With PET-OMAD-S (machine-learned potential), we obtain for ordered In0.5Ga0.5Sb [P3m1] (uniaxial [1-100] strain of +3%, laterally clamped) a strain energy of 6.173 meV per atom and a longitudinal stress in uniaxial tension (+) or compression (−) of 2.050 GPa.

Calculations on NbMo2CrN4 [P2/m] (biaxially strained by +1.5% in the (100) plane) with PBE yield a density of states N(E) averaged over approximately EF ± 0.2 eV of 0.466 states/eV per atom, a spin polarization P close to the Fermi level of 0.78 %, a highest spin moment of any atom of 1.424 μ_B, a strain energy of 6.257 meV per atom and a mean in-plane stress σ∥ (positive = tensile) of 7.846 GPa.

Experiment gives unstrained LiF (Fm-3m) an electronic permittivity of 1.92 and a refractive index of 1.445 (single crystal, at 193.5 nm). With PBE, we obtain for LiF [Fm-3m] (+1% uniaxial strain along [001], other dimensions held) a lowest optical-branch frequency at the BZ center (negative for an imaginary mode) of 250.5 cm^-1, an average electronic part of the relative permittivity of 2.047, a long-wavelength refractive index n∞ averaged over polarisation directions of 1.431 and a birefringence n∥ − n⊥ relative to the optic axis of 0.002.

Calculations on TiBiFe2O6 [R3] (biaxially strained by +4.5% in the (0001) plane) with revTPSS yield a density of states N(E) averaged over approximately EF ± 0.2 eV of 0.524 states/eV per atom, a spin polarization P close to the Fermi level of -2.98 % and a highest spin moment of any atom of 3.685 μ_B.